[HSE06] Hf2 O9 Pb3 Zr1 in P4/mmm: computed direct gap Eg,dir = 3.515 eV
[PBE] S2 Zr1, sheet: computed direct gap Eg,dir = 1.696 eV
[LDA] Ga1 N5 Sc4 in C2/m: ΔHf = -1.89 eV/atom
[PBEsol] Cd3 Mg1 O8 Zn4 in Pm, uniaxial [001] strain of +2.25%: V/N = 13.5 Å^3/atom
[PET-OMAD-S (machine-learned potential)] cubic LaAlO3, uniaxial [111] strain of +1.5%: V/N = 11.0 Å^3/atom; vs experiment: unstrained LaAlO3 (Pm-3m): volume = 11.11 Å³/atom (diffraction)
[PBE] cubic Sc2O3 in Ia-3 (remark: doubtful): direction-averaged hole mass mh (harmonic mean) = 1.660 m0
[LDA] Ba2 O6 Ru1 Ta1 in P4/mmm (remark: doubtful): cell parameter along the c axis = 7.943 angstrom
[HSE06] Na1 Nb1 Se2 in P63/mmc: computed bandgap energy = 0.98 eV
[PBE] Zr3Nb2WN6 in Cmmm: mean density of states in a window of roughly ±0.4 eV centred on EF = 0.455 states/eV per atom
[PBEsol] Al2 Bi1 Sb1 in R3m: a = 4.417 angstrom, cell parameter along the c axis = 21.65 angstrom, mass density = 5.240 g/cm³, average nearest-neighbor distance = 2.687 angstrom
[r²SCAN+D3(BJ)+SOC] elpasolite Cs2AgInCl6 (remark: doubtful): direction-averaged hole mass mh (harmonic mean) = 0.706 m0
[MACE-MPA-0 (machine-learned potential)] Hf1 O8 Sn1 Zr2 in I-4: V/N = 11.7 Å^3/atom